Calculated properties

revTPSS gives Al3Ir2 (I4/mmm) an average volume per atom of 14 Å³ per atom.
r2SCAN+D3(BJ) predicts that VNbI6 (P-31m) has an average volume per atom of 36 Å³ per atom.
PET-OMat-S+D3(BJ) (machine-learned potential) gives S (Pnnm) an average volume per atom of 25 Å³ per atom. In experiments on S (Pnnm), the volume is 26.05 Å³/atom (diffraction).
mBEEF gives BiBa4Te2I (I4/mmm) an average volume per atom of 46 Å³ per atom.
r2SCAN+rVV10 predicts that Ca2Ni4AgAs3 (P-4m2) has an average volume per atom of 16 Å³ per atom.
GGA-PBEsol gives Ir2Fe2TiZrSi2 (P-4m2) an average volume per atom of 13 Å³ per atom.
GGA-PBEsol predicts that K2MgCl2Br2 (I4/mmm) has an average volume per atom of 28 Å³ per atom.
MACE-MPA-0 (machine-learned potential) predicts that CuCoPt4Ru2 (C222) has an average volume per atom of 14 Å³ per atom.